{"compound": "Ge2S3", "space_group": "R-3", "system": "-2% uniaxial strain along [0001]", "method": "GAM", "calculated Eg^dir [eV]": 0.598}
{"compound": "Cu1 In1 Te2", "space_group": "I-42d", "system": "ε_[100] = -1%, uniaxial", "measured": "unstrained Cu1 In1 Te2 (I-42d): volume 29.33 Å³/atom (diffraction)", "method": "SCAN+rVV10", "mean atomic volume [Å3/atom]": 29}
{"compound": "Mo5 Ta3", "space_group": "Fmmm", "method": "DFT (PBEsol)", "bulk modulus B0 [GPa]": 255}
{"compound": "TiSnTe4", "space_group": "P3m1", "system": "+1.5% biaxial strain in the (0001) plane", "method": "r²SCAN+rVV10", "remark": "without LO-TO splitting", "ω_max(Γ) [cm^-1]": 228}